V3Re5B4 (P1) was studied in r²SCAN, where its density equals 14.12 g/cm³, its energy above competing phases equals 17 meV/atom, its cohesive energy equals 6.89 eV/atom and its states at Fermi level equals 0.52 per eV per atom. CaFeAs2 (P-1) was studied in r²SCAN, where its net magnetic moment equals 0.0 μB/atom. Be4SiN4 (P-43m) was studied in GGA-PBE, where its volume equals 7 Å³/atom. Fe2Se3 (iron(III) selenide) (C2/m) was studied in r²SCAN, where its density equals 4.51 g/cm³ and its cohesive energy equals 3.71 eV/atom. A15 Nb3Os (Pm-3n) was studied in r²SCAN, where its density equals 11.42 g/cm³, its cohesive energy equals 7.16 eV/atom and its states at Fermi level equals 0.65 per eV per atom. Experimentally, it has a density of 11.59 g/cm³. MnCrVO4 (Imma) was studied in r2SCAN+U, where its formation energy equals -2.4 eV/atom. Within r2SCAN+D4 with independent particles and HSE06's gap, where absorption reaches 1 per μm, LiH2PO4·H2O (P1) (gap: HSE06, wavelength: 589, thickness: 500) (remark: by direct transitions alone, 1.03 eV above the indirect gap) is found to have a photon energy at which absorption reaches 1 per μm of 8.07 eV. Ta2Mo2O11 (R-3m) was studied in r2SCAN+U, where its density equals 5.12 g/cm³ and its energy above competing phases equals -3 meV/atom. Within r2SCAN+U, V3O5 (trivanadium pentoxide) (Cc) is found to have a density of 4.82 g/cm³. In experiments on V3O5 (Magnéli phase, P2/c), the density is 4.76 g/cm³. AuTaS2 (P63/mmc) was studied in r²SCAN, where its bulk modulus equals 122 GPa. Sr2LaI7 (P21/m) was studied in r2SCAN+rVV10, where its formation energy equals -1.8 eV/atom. KAuTe (P63/mmc) was studied in HSE, where its volume equals 32 Å³/atom. In the lab, KAuTe (P63/mmc) shows a volume of 30.36 Å³/atom (diffraction). KCaF3 (Pm-3m) was studied in vdW-DF-cx, where its volume equals 17 Å³/atom. HSi2O3Cl (Cm) was studied in optB86b-vdW, where its formation energy equals -2.1 eV/atom. KCdP (P63/mmc) was studied in r²SCAN, where its theoretical least direct gap equals 0.73 eV. Within r²SCAN, HgPd2S3 (P-3m1) is found to have a volume of 19 Å³/atom. Within r²SCAN, Li2BeF4 (FLiBe) (P63) is found to have a formation energy of -3.3 eV/atom. When Li2BeF4 (hexagonal, R-3) is measured, the formation enthalpy is -2272.7 kJ/mol, or -3.365 eV/atom (298 K). Within HSE, ZnBe2MoN4 (I-4) is found to have a theoretical band gap of 3.3 eV. Within r²SCAN, Ge3VO8 (Cmmm) is found to have a density of 5.82 g/cm³ and a cohesive energy of 5.27 eV/atom. Al2O3 (alumina) (Pbcn) was studied in r²SCAN, where its net magnetic moment equals 0.0 μB/atom. Within r2SCAN+U+rVV10, Tl2CuFeCl6 (Fm-3m) is found to have a density of 5.36 g/cm³ and an energy above competing phases of 29 meV/atom. Within GGA-PBE, K3Au2 (P-3m1) is found to have a volume of 39 Å³/atom. ScMgAg (P-62m) was studied in r²SCAN, where its net magnetic moment equals 0.0 μB/atom. Within r2SCAN+U, Mn2CrCl6 (Pnnm) is found to have a mean altermagnetic splitting of 0.106 eV. Within GGA-PBE, ScBe12 (I4/mmm) is found to have a theoretical band gap of 0.0 eV. Within r2SCAN linear response, infinite-layer SrFeO2 is found to have a magnon bandwidth by linear response of 87 meV, a Curie-Weiss temperature by linear response of -504 K and a magnon speed by linear response of 33.4 km/s. Within PBEsol+DMFT at 600 K with U = 3.5 eV, LiV2O4 spinel (u: 3.5, double counting: following, kelvin: 600) is found to have a magnetic ions' share of the states at the poorer edge of the gap by DMFT, taken as 0 if there is no gap or a wide band sets it of 0.0 %. MnCl2 (manganese(II) chloride) (I-42d) was studied in r2SCAN+U+rVV10, where its volume equals 26 Å³/atom. Within r2SCAN+U+rVV10, CrMoCl6 (P-31m) is found to have a largest atomic moment of 2.69 μB, a magnetisation of 0.00 T and a lead of parallel spins over the best other order of -81 meV per magnetic atom. Within r2SCAN+rVV10, CdZn2F6 (R-3) is found to have a density of 5.30 g/cm³, an energy above competing phases of 125 meV/atom and a cohesive energy of 3.58 eV/atom. Within r²SCAN, Ca2CdSnS4 (Pmm2) is found to have a formation energy of -1.5 eV/atom. cristobalite-like boron phosphate was studied in the Bethe-Salpeter equation (on r2SCAN's bands), where its binding energy of the lowest singlet exciton by the Bethe-Salpeter equation equals 1.386 eV, its height of the first bright exciton above the lowest singlet equals 676 meV, its separation of the lowest singlet from the first that isn't dark equals 568 meV and its height of the lowest singlet exciton above the lowest triplet equals 457.4 meV.